Task: estimate the PET-OMat-S (machine-learned potential) result for Tl₂HSBr [#99] (constrained to the Tl₂HSI lattice).
Answer: lowest optical phonon at the zone centre (negative if imaginary) 15.62 cm⁻¹

Task: estimate the TPSS result for SrNi₂As₂ (strontium nickel arsenide) [#139].
Answer: density of states within about 0.2 eV of the Fermi level 0.625 states/eV per atom

Q: What does DFT (r2SCAN) give for ordered Ga₀.₂In₀.₈As₀.₆P₀.₄ [#160] (external pressure of 3 GPa)?
A: The change in volume is -4.212 %.

Q: What does DFT-PBEsol give for ordered In₀.₅Ga₀.₅Se [#160]?
A: The elastic constant C13 is 37.93 GPa, the elastic constant C33 is 77.67 GPa, the elastic constant C44 is 25.53 GPa, the Poisson's ratio (Hill average) is 0.307, the longitudinal speed of sound in a polycrystal is 3.650 km/s and the transverse speed of sound in a polycrystal is 1.928 km/s.

Task: estimate the DFT-PBEsol result for Ti₂N₂O [#139].
Answer: shear modulus (Hill average) 44.91 GPa, Young's modulus (Hill average) 124.4 GPa, elastic constant C11 223.0 GPa, elastic constant C12 184.8 GPa and elastic constant C13 137.1 GPa

Q: What does DFT-PBEsol give for the Ba-Al-Sn compound BaAl₂Sn₂ [#139]?
A: The resistivity times mean free path, ρλ (along c) is 19.37 10⁻¹⁶ Ω m².

Q: What does DFT-PBEsol give for alpha-germanium monotelluride?
A: The lattice constant a is 4.160 Å, the lattice constant c is 10.42 Å, the density is 6.388 g/cm³, the mean distance to the nearest neighbour is 2.836 Å and the mean distance from Te to its 6 nearest neighbours is 2.970 Å.
As measured, it has a = 4.16, c = 10.677 Å (powder XRD) and a density of 6.14 g/cm³.

Q: What does hybrid DFT (HSE06) give for Ca₂Cu₃Si (calcium copper silicide) [#166]?
A: The computed band gap is 0.00 eV.

Q: What does optPBE-vdW give for the Sr-Mg-Zn compound SrMgZn₂ [#38]?
A: The volume is 25.6 Å³ per atom.

Task: estimate the rVV10 result for WVMo₂S₈ (tungsten vanadium molybdenum sulfide) [#187].
Answer: lowest optical phonon at the zone centre (negative if imaginary) 19.37 cm⁻¹

Task: estimate the DFT-PBEsol result for Cu2FeGeSe4 [I-42m].
Answer: computed band gap 0.00 eV

Q: What does HISS give for Rb3Na2I5 [Immm]?
A: The shear modulus (Hill average) is 5.99 GPa, the Young's modulus (Hill average) is 15.51 GPa, the highest zone-centre vibration of the computed cell is 166.8 cm⁻¹, the Poisson's ratio (Hill average) is 0.293, the longitudinal speed of sound in a polycrystal is 2.346 km/s and the transverse speed of sound in a polycrystal is 1.269 km/s.

Task: estimate the DFT-PBEsol result for the Zn-Ir-Sn compound ZnIr₂Sn₂ [#164] (remark: without LO-TO splitting).
Answer: top optical phonon 194 cm⁻¹

Q: What does DFT-PBEsol give for ZrAu2Al [Immm]?
A: The computed band gap is 0.00 eV.

Task: estimate the PET-OMAD-S (machine-learned potential) result for silver(II) sulphate [#2].
Answer: lowest optical phonon at the zone centre (negative if imaginary) 62.16 cm⁻¹

Q: What does DFT (r2SCAN) give for delta′-Ti2N [I41/amd] (+2% biaxial strain in the (001) plane)?
A: The density of states within about 0.2 eV of the Fermi level is 0.467 states/eV per atom, the energy relative to the unstrained cell is 13.98 meV/atom and the mean in-plane stress, positive in tension is 8.439 GPa.